DFT results

crystal & symmetry & system & theory & remark & result & lab value \\
\hline
HfZrSnSe$_6$ & P3m1, #156 & - & PBE+D3(BJ) & - & formation energy -1.01 eV per atom & - \\
CaSnZr2O6 & P4/mmm & - & DFT-PBE & - & electron effective mass 0.71 electron masses & - \\
Ag6BiSbO8 & P2 & - & DFT (LDA) & doubtful: it includes the strain energy of another functional's geometry & formation energy -0.67 eV per atom & - \\
PbGeSi$_2$O$_8$ & P3m1, #156 & - & DFT (r2SCAN) & - & electron effective mass 0.70 electron masses & - \\
L12 Ni$_3$Ge & Pm$\bar{3}$m, #221 & - & DFT-PBEsol & - & lowest optical phonon at the zone centre (negative if imaginary) 172.8 cm⁻¹ & - \\
Cs$_2$AuGaI$_6$ & P4/mmm, #123 & - & DFT (r2SCAN) & - & formation energy -1.04 eV per atom & - \\
normal spinel magnesium aluminate & - & at 10 gigapascals & DFT-PBEsol & - & volume 9.1 Å³ per atom & MgAl2O4 (Fd-3m) at ambient pressure: volume 9.87 Å³/atom (diffraction) \\
tin diselenide & P$\bar{3}$m1, #164 & lattice fixed to that of PtSe$_2$ & PBE+D3(BJ) & - & density of states within about 0.2 eV of the Fermi level 0.326 states/eV per atom; mean Fermi velocity 7.104 10⁵ m/s & - \\
FeCoSi$_4$ & R$\bar{3}$m, #166 & under biaxial strain of +2.4% in the (0001) plane & DFT-PBEsol & - & lattice constant a 3.870 Å; lattice constant c 18.08 Å; density 4.824 g/cm³; mean distance to the nearest neighbour 2.315 Å; shortest distance from Si to its first shell of neighbours 2.312 Å; longest distance from Si to its first shell of neighbours 2.342 Å & - \\
PtNi$_3$CuAl$_3$ & P4mm, #99 & - & DFT-PBE & - & lattice constant a 2.914 Å; lattice constant c 11.81 Å; density 8.538 g/cm³; mean distance to the nearest neighbour 2.506 Å & - \\
ordered Ba$_{0.5}$Sr$_{0.5}$O & R$\bar{3}$m, #166 & [0001]–[11$\bar{2}$0] shear strain: +2.25% & DFT-PBEsol & - & lowest optical phonon at the zone centre (negative if imaginary) 78.52 cm⁻¹ & - \\
hexagonal close-packed osmium & - & - & SevenNet-l3i5 (machine-learned potential) & - & volume 14.4 Å³ per atom & volume 13.99 Å³/atom (diffraction) \\
HfTaC$_2$ & P4/mmm, #123 & - & SevenNet-l3i5 (machine-learned potential) & - & volume 11.8 Å³ per atom & - \\
Nb$_3$CrN$_4$ & C2/m, #12 & - & DFT-PBE & not the ground state; doubtful: it includes the strain energy of another functional's geometry & formation energy -1.02 eV per atom & - \\
cubic aluminum phosphide & - & under uniaxial strain of -4.5% in the [110] direction & r²SCAN+D3(BJ) & without LO-TO splitting & highest zone-center phonon 462 cm⁻¹ & unstrained AlP (F-43m): zone-centre TO phonon 54.6 meV (300 K) \\
Gd$_4$Os$_7$Ge$_6$ & Im$\bar{3}$m, #229 & - & PBE+U & - & lattice constant a 8.430 Å & - \\
molybdenum monocarbide & P6$_3$/mmc, #194 & - & DFT-PBEsol & - & density 8.727 g/cm³; mean distance to the nearest neighbour 2.191 Å; lattice constant a 2.889 Å; lattice constant c 5.683 Å; mean distance from the C site to its 6 nearest neighbours 2.191 Å & MoC (phase not stated): density 8.88 g/cm³ (X-ray) \\
CsGaCuAs$_2$ & P$\bar{4}$m2, #115 & - & PET-OMAD-S (machine-learned potential) & - & formation energy -0.20 eV per atom & - \\
ordered Mo$_{0.5}$W$_{0.5}$N & P$\bar{6}$m2, #187 & ordered P$\bar{6}$m2 structure with 6% unlike-atom pairs & DFT (r2SCAN) & - & formation energy -0.37 eV per atom & - \\
In$_2$GaAlN$_4$ & P3m1, #156 & under biaxial strain of +1% in the (0001) plane & HSE06@PBE & - & calculated smallest direct gap 1.530 eV & - \\
hexagonal lithium phosphide & P6$_3$/mmc, #194 & under biaxial strain of +1% in the (0001) plane & GW (G0W0@PBEsol) & - & calculated smallest direct gap 2.954 eV & - \\
rhombohedral bismuth ferrite & - & under biaxial strain of -0.75% in the (0001) plane & DFT-PBEsol & - & strain normal to the (0001) plane 0.680 % & - \\
RuNiCo2 & P4/mmm & - & LAK & - & density of states within about 0.2 eV of the Fermi level 0.825 states/eV per atom; mean Fermi velocity 3.398 10⁵ m/s; spin polarisation near the Fermi level -61.37 %; largest spin moment on one atom 2.112 μB & - \\
MnPtP & F$\bar{4}$3m, #216 & - & DFT-PBEsol & - & bulk modulus 154 GPa & - \\
PbSnSeTe & P4/mmm, #123 & under biaxial strain of -3% in the (001) plane & DFT-PBEsol & - & energy relative to the unstrained cell 26.52 meV/atom; mean in-plane stress, positive in tension -5.074 GPa & - \\
SnC & Fm-3m & - & DFT (r2SCAN) & - & volume 13.4 Å³ per atom & - \\
rock-salt zirconium monosulfide & Fm$\bar{3}$m, #225 & - & DFT-PBE & - & density of states within about 0.2 eV of the Fermi level 0.714 states/eV per atom; mean Fermi velocity 7.693 10⁵ m/s & - \\
Os4AlGaO8 & F-43m & - & DFT (r2SCAN) & - & volume 11.0 Å³ per atom & - \\
Cu12Sn3Sb & Pmm2 & -0.75% biaxial strain in the (001) plane & DFT (r2SCAN) & - & longest distance from Cu to its first shell of neighbours 3.092 Å; strain normal to the (001) plane 1.083 % & - \\
wurtzite indium arsenide & P6$_3$mc, #186 & - & PET-MAD-S 1.6 (machine-learned potential) & - & volume 28.4 Å³ per atom & InAs (F-43m): volume 27.79 Å³/atom (diffraction) \\
cubic CsSnBr3 & Pm-3m & - & PBEsol+D3 & - & volume 37.2 Å³ per atom & - \\
Re1 S4 V1 & - & nanosheet, ε$_{biax}$ = -2% in plane & hybrid DFT (HSE06) & - & calculated smallest direct gap 2.085 eV & - \\